Simulation summary

Crystal & Symmetry & System & Functional & Electron affinity χ [eV] & measured \\
\hline
α-Ga2O3 & R-3c & (0001) surface, 9.0 Å film & HSE06@PBE & 3.4 & Ga2O3 (C2/m): electron affinity = 4 eV (approximate) \\
sphalerite (zinc(II) sulfide) & - & (110) face, 9.6 Å slab & PBEsol+D3 & 3.4 & electron affinity = 3.8 eV ((110) face, photoemission ionisation energy minus band gap) \\
ScGaN2 & #156 & (11-20) face, 10.2 Å slab & HSE06 & 2.1 & - \\
Sr2HfZrO6 & #14 & (001) face, 8.8 Å slab & HSE06@PBE & 1.9 & - \\